Ga₄PAs₃ [Cm] / DFT (PBEsol) / calculated electronic band gap 0.70 eV; vs experimental value: Ga4PAs3 (alloy, F-43m): band gap 1.72 eV (film, photoluminescence)